We ran DFT (r2SCAN) on PbGe4SiN8 (No. 12) and found that its calculated minimum vertical band gap is 0.771 eV.
When Be3Cd2Zn2Te7 (R3m) is calculated with DFT (PBEsol), the volumetric mass density is 5.593 g cm⁻³, the mean nearest-neighbour distance is 2.531 Å, the lattice constant a is 4.222 Å, the unit cell dimension c is 73.61 Å and the first-shell ⟨d⟩ at the Te site is 2.571 Å.
We ran DFT (PBE) on PdAuSn8 (No. 21) (-2% biaxial strain in the (001) plane) and found that its atomic volume is 24.8 Å3/atom.
We ran rigid-ion Morse (force field) on TiGeO4 (No. 113) (-2.25% biaxial strain in the (001) plane, other dimensions held) and found that its energy difference ΔE with respect to the unstrained lattice is 19.62 meV per atom and its mean in-plane stress σ∥ (positive = tensile) is -14.85 GPa.
When BaPbHf2O6 (P4/mmm) (-2.4% biaxial strain in the (001) plane, other dimensions held) is calculated with DFT (PBEsol), the calculated band gap Eg is 3.50 eV.
We ran DFT (LDA) on ordered CdS0.5Se0.5 (No. 8) (+1.5% shear strain between [100] and [010]) and found that its calculated minimum vertical band gap is 0.575 eV.
We ran revPBE+D3(BJ) on an ultrathin sheet of antimony sulfide (remark: doubtful) and found that its hole effective mass mh* harmonically averaged over directions is 0.455 m_e.
When TaNbW2S4Se4 (No. 187) is calculated with DFT (LDA), the atomic volume is 18.9 Å3/atom.
We ran r²SCAN+rVV10 on AgInSi (I4mm) and found that its DOS near EF (about ±0.2 eV) is 0.400 states/eV per atom and its mean Fermi speed is 10.69 10⁵ m/s.
We ran DFT (PBEsol) on Na2SeO (No. 157) and found that its calculated minimum vertical band gap is 1.116 eV.
When DyAuGe (No. 186) is calculated with DFT (PBE), the total magnetic moment per atom is 1.64 μB per atom.
We ran DFT (PBEsol) on Ge3Si2C (No. 44) (at 10 GPa) and found that its longest Si bond length in the first coordination shell is 2.271 Å and its relative volume variation is -8.053 %.
We ran DFT (LDA) on Co2Ni2Cu (R3m) (+1.5% biaxial strain in the (0001) plane, other dimensions held) and found that its mean nearest-neighbour distance is 2.427 Å, its minimum first-shell distance around Cu is 2.461 Å and its longest Cu bond length in the first coordination shell is 2.497 Å.
When Sc3InN4 (Cmmm) is calculated with hybrid DFT (HSE06), the calculated band gap Eg is 1.86 eV.
When Pb3Si (R3m) is calculated with DFT (PBE), the lowest q = 0 optical phonon frequency ν_opt (minus sign if imaginary) is 22.82 cm-1.
We ran PET-OMAD-S (machine-learned potential) on ordered In0.5Ga0.5Te (No. 140) and found that its atomic volume is 28.4 Å3/atom.
When Cu6InBi (No. 25) is calculated with DFT (LDA), the atomic volume is 14.1 Å3/atom.
When an ultrathin sheet of gallium(II) telluride (-1.2% biaxial strain in its plane) is calculated with DFT (PBEsol), the E_vac − E_CBM is 3.78 eV.
When ZrTiSn2Te8 (No. 10) (+1.6% biaxial strain in the (100) plane) is calculated with PBE+D3(BJ), the lattice constant a is 7.217 Å, the unit-cell parameter b is 3.921 Å, the unit cell dimension c is 12.70 Å, the volumetric mass density is 6.458 g cm⁻³, the mean nearest-neighbour distance is 2.849 Å and the minimum first-shell distance around Ti is 2.745 Å.
When defect chalcopyrite cadmium gallium selenide (No. 82) (-1% biaxial strain in the (110) plane) is calculated with SevenNet-l3i5+D3(BJ) (machine-learned potential), the atomic volume is 25.3 Å3/atom. Experiment gives unstrained CdGa2Se4 (I-4) a volume of 25.28 Å³/atom (diffraction).
When magnesium telluride (No. 216) is calculated with DFT (PBEsol), the calculated minimum vertical band gap is 2.353 eV. Measurements on MgTe (F-43m) find a band gap of 3.5 eV (quoted in the Experimental column of Table 1).
We ran DFT (PBEsol) on yttrium tantalate (No. 115) (remark: doubtful) and found that its hole effective mass mh* harmonically averaged over directions is 1.363 m_e.
When ordered Ta0.25Nb0.75C (No. 25) (+3.6% biaxial strain in the (100) plane, other dimensions held) is calculated with DFT (PBEsol), the mean nearest-neighbour distance is 2.254 Å, the minimum first-shell distance around Nb is 2.221 Å and the longest Nb bond length in the first coordination shell is 2.412 Å.
When 1T-tantalum diselenide (No. 164) is calculated with PBE+D3(BJ), the lattice constant a is 3.438 Å, the unit cell dimension c is 6.140 Å, the volumetric mass density is 8.953 g cm⁻³, the mean nearest-neighbour distance is 2.595 Å, the minimum first-shell distance around Se is 2.595 Å and the longest Se bond length in the first coordination shell is 2.595 Å. Measurements on it find a = 3.477, c = 6.272 Å (1T) and a density of 8.569 g/cm³ (1T).